DFT results

Within HSE06@PBE, CdZnIn4O8 in F-43m is found to have a calculated widest band gap in the vicinity of the Fermi level of 2.423 eV and a calculated energy gap between occupied and unoccupied states of 2.423 eV.
A neutral selenium vacancy defect (Vac(Se)) (next to 3 Sb) in a sheet of GeSb₂Se₂Te₂ (periodic cell with 28 atoms) was studied in HSE06, where its calculated widest band gap in the vicinity of the Fermi level equals 0.401 eV and its calculated energy gap between occupied and unoccupied states equals 0.401 eV.
α-AlLiO₂ (biaxial ε_∥ = +1% in (0001) ∥ {111}_cubic) was studied in PBEsol, where its calculated widest band gap in the vicinity of the Fermi level equals 6.086 eV and its calculated energy gap between occupied and unoccupied states equals 6.086 eV.
Magnesium on the scandium site (Mg(Sc)) in AlGaScN₃ in No. 156 (1 of 4 replaced) was studied in vdW-DF-cx, where its calculated widest band gap in the vicinity of the Fermi level equals 1.650 eV and its calculated energy gap between occupied and unoccupied states equals 0.000 eV.
Within mBJ, fluorine on the oxygen site (F(O)) (4-fold site) in TiZrSr₂O₆ in No. 87 (16.7% F-doped) is found to have a calculated widest band gap in the vicinity of the Fermi level of 3.624 eV and a calculated energy gap between occupied and unoccupied states of 0.000 eV.
Within r2SCAN, ZnMgSiO₄ in No. 74 is found to have a calculated widest band gap in the vicinity of the Fermi level of 3.519 eV and a calculated energy gap between occupied and unoccupied states of 3.519 eV.
Within PBE+D4, AuCsSe in No. 63 is found to have a calculated widest band gap in the vicinity of the Fermi level of 1.651 eV and a calculated energy gap between occupied and unoccupied states of 1.651 eV.
Within HSE06, chalcopyrite BeSiAs₂ is found to have a calculated widest band gap in the vicinity of the Fermi level of 1.677 eV and a calculated energy gap between occupied and unoccupied states of 1.677 eV.
In the lab, GaP (P63mc) shows a band gap of 2.19 eV (nanostructure, film, 10 K, photoluminescence excitation). Within PBE, a neutral phosphorus vacancy defect (Vac(P)) in wurtzite GaP in No. 186 (periodic cell with 36 atoms) is found to have a calculated widest band gap in the vicinity of the Fermi level of 0.720 eV and a calculated energy gap between occupied and unoccupied states of 0.000 eV.
Li₈I₇Br in No. 139 (distant pair) was studied in PBEsol, where its calculated widest band gap in the vicinity of the Fermi level equals 4.051 eV and its calculated energy gap between occupied and unoccupied states equals 4.051 eV.
A neutral hafnium vacancy defect (Vac(Hf)) (7-fold site) in HfCdO₃ in No. 8 (periodic cell with 30 atoms) was studied in PBE (remark: doubtful), where its calculated widest band gap in the vicinity of the Fermi level equals 1.993 eV.
Within r2SCAN, sulfur on the arsenic site (S(As)) (next to 4 Al) in Al₂Ga₂InAs₅ in No. 160 (1 of 20 replaced) is found to have a calculated widest band gap in the vicinity of the Fermi level of 0.635 eV and a calculated energy gap between occupied and unoccupied states of 0.000 eV.
Cl substituting for O (next to 1 Si and 2 Sn) in Sn3SiO8 in Cmmm (1 in 16) was studied in revPBE+D3(BJ), where its calculated widest band gap in the vicinity of the Fermi level equals 0.552 eV and its calculated energy gap between occupied and unoccupied states equals 0.000 eV.
A neutral sulfur vacancy defect (Vac(S)) in AuKS in No. 63 (periodic cell with 24 atoms) was studied in revPBE+D3(BJ), where its calculated widest band gap in the vicinity of the Fermi level equals 2.340 eV and its calculated energy gap between occupied and unoccupied states equals 2.340 eV.
Within rVV10, Sb substituting for Pt in SnPtS4 in P-3m1 (1 in 4) is found to have a calculated widest band gap in the vicinity of the Fermi level of 0.583 eV and a calculated energy gap between occupied and unoccupied states of 0.000 eV.
Within HSE06@PBE, Se substituting for Te (5-fold site) in LaOBiTe2 in Cmme (1 in 12) is found to have a calculated widest band gap in the vicinity of the Fermi level of 0.939 eV and a calculated energy gap between occupied and unoccupied states of 0.939 eV.
Experimentally, PbS (phase not stated) has a band gap of 0.41 eV (bulk crystal). Within r²SCAN+rVV10, PbS in No. 186 is found to have a calculated widest band gap in the vicinity of the Fermi level of 0.565 eV and a calculated energy gap between occupied and unoccupied states of 0.565 eV.
Si₃Ge₂Sn in No. 44 was studied in PBE, where its calculated widest band gap in the vicinity of the Fermi level equals 0.204 eV and its calculated energy gap between occupied and unoccupied states equals 0.204 eV.
In experiments on MoSeS (P3m1), the optical gap is 1.78 eV (film, 1 layer, 0 K, photoluminescence of the neutral exciton). MoSeS in No. 164 was studied in GFN1-xTB (tight binding) (remark: doubtful: it relaxed to a cell whose proportions differ from the given one's by over 8%), where its calculated widest band gap in the vicinity of the Fermi level equals 0.481 eV and its calculated energy gap between occupied and unoccupied states equals 0.481 eV.
As measured, In0.25Ga0.75N (alloy, wurtzite, P63mc) has a band gap of 2.71 eV (film, spectroscopic ellipsometry). Within r²SCAN+rVV10, Ga₃InN₄ in No. 7 is found to have a calculated widest band gap in the vicinity of the Fermi level of 1.274 eV and a calculated energy gap between occupied and unoccupied states of 1.274 eV.
A neutral Al vacancy in K2NaAlF6 in Fm-3m (40-atom cell) was studied in HSE06@PBE, where its calculated widest band gap in the vicinity of the Fermi level equals 5.442 eV, its calculated energy gap between occupied and unoccupied states equals 3.853 eV, its net spin magnetisation per cell equals 3 Bohr magnetons and its largest local spin magnetic moment μ_spin equals 0.373 Bohr magnetons.
Al₄AsSb₃ in No. 121 was studied in HSE06@PBE, where its calculated widest band gap in the vicinity of the Fermi level equals 1.641 eV and its calculated energy gap between occupied and unoccupied states equals 1.641 eV.
Experiment gives Mg0.5Zn0.5O (alloy) a band gap of 4.5 eV (film). Within PBE, copper on the zinc site (Cu(Zn)) (site 1 of 2) in ZnMgO₂ in No. 156 (1 of 8 replaced) is found to have a calculated widest band gap in the vicinity of the Fermi level of 0.857 eV and a calculated energy gap between occupied and unoccupied states of 0.000 eV.
Within r2SCAN, Ga₃InS₄ in No. 156 is found to have a calculated widest band gap in the vicinity of the Fermi level of 1.771 eV and a calculated energy gap between occupied and unoccupied states of 1.771 eV.
Experiment gives TiHfO4 (orthorhombic, Pbcn) an optical gap of 3.42 eV (nanostructure, nanocrystalline sputtered film, allowed indirect transition, optical transmission). Within PBE, the neutral lithium interstitial (Liᵢ) in TiHfO₄ in No. 113 (periodic cell with 24 atoms) is found to have a calculated widest band gap in the vicinity of the Fermi level of 2.739 eV and a calculated energy gap between occupied and unoccupied states of 0.000 eV.
A neutral Bi vacancy (site 2 of 2) in Bi2Sb2SeTe5 in Cm (30-atom cell) was studied in LDA, where its calculated widest band gap in the vicinity of the Fermi level equals 0.425 eV and its calculated energy gap between occupied and unoccupied states equals 0.000 eV.
As measured, undoped GaCuSSe (I-42d) has an optical gap of 1.92 eV (absorption). Within r2SCAN, neutral antisite sulfur on the selenium sublattice (S(Se)) in GaCuSSe in No. 9 (+0.75% biaxial strain in the (001) plane ({001} in the parent tetragonal cell), 32-atom supercell) is found to have a calculated widest band gap in the vicinity of the Fermi level of 0.827 eV and a calculated energy gap between occupied and unoccupied states of 0.827 eV.
Within PBE0, a neutral C vacancy (site 4 of 5) in SnSi4C5 in R3m (40-atom cell) is found to have a calculated widest band gap in the vicinity of the Fermi level of 1.229 eV and a calculated energy gap between occupied and unoccupied states of 1.229 eV.
In the lab, La2O3 (P-3m1) shows a band gap of 6.0 eV (approximate). Within PBE+D3, hexagonal La₂O₃ in No. 164 is found to have a calculated widest band gap in the vicinity of the Fermi level of 3.889 eV and a calculated energy gap between occupied and unoccupied states of 3.889 eV.
Within HSE06, In2SeS in P63mc is found to have a calculated widest band gap in the vicinity of the Fermi level of 1.485 eV and a calculated energy gap between occupied and unoccupied states of 1.485 eV.
GeSi₅ in No. 156 was studied in PBE0, where its calculated widest band gap in the vicinity of the Fermi level equals 1.679 eV and its calculated energy gap between occupied and unoccupied states equals 1.679 eV.
Within PBE+D3(BJ), a neutral native selenium interstitial (Seᵢ) in Sn₂SSe₃ in No. 6 (periodic cell with 24 atoms) is found to have a calculated widest band gap in the vicinity of the Fermi level of 0.442 eV and a calculated energy gap between occupied and unoccupied states of 0.442 eV.